Simulation summary

Within r²SCAN+rVV10, the (213) surface of AgCl2 [I41/amd] is found to have a WF of 6.89 eV.

hexagonal LaSi2 (lanthanum silicide) [P6/mmm, hexagonal] was studied in isotropic Eliashberg theory in PBEsol, where its superconducting T_c within the isotropic approximation to Eliashberg theory equals 10.2 K. Experiment gives LaSi2 (I41/amd) a superconducting temperature of 2.3 K (from the heat capacity).

monoclinic GeW2O6 [P2_1/c, monoclinic] was studied in r²SCAN+U, where its ρ_calc equals 9.08 g/cm³ and its E_compound − E_competing phases equals 25 meV atom⁻¹.

K2HgCl4 [Pbam] was studied in r²SCAN+rVV10, where its B_0 equals 23 GPa.

orthorhombic CsCrVO3F3 [Pnma, orthorhombic] was studied in r²SCAN+U (remark: the magnetic order is undecided), where its magnetization M equals 0.33 μ_B/atom.

Within r²SCAN+U, rhombohedral Ba3BiFeTi3O12 [R3m, rhombohedral] is found to have a magnetization M of 0.00 μ_B/atom.

Within Boltzmann equation in r²SCAN, In2AsP [Pmn21] is found to have a wave-like tunneling fraction of the lattice thermal conductivity at 300 K from the Boltzmann transport equation with r2SCAN of 0.21 %, a max-to-min anisotropy ratio of the phonon thermal conductivity at 300 K from r²SCAN BTE calculations of 1.06, a lattice thermal conductivity along the least conductive direction at 300 K (BTE, r2SCAN) of 34.19 W/m-K, a mean phonon Γ/ω (r2SCAN, 300 K) of 0.8 % and a BTE-calculated mean phonon thermal conductivity κ_ph at 300 K using the r²SCAN functional of 35.30 W/m-K.

The (101) surface of MgAu2O4 [I41/a] was studied in DFT-r2SCAN, where its surface energy σ equals 1.62 J m-2.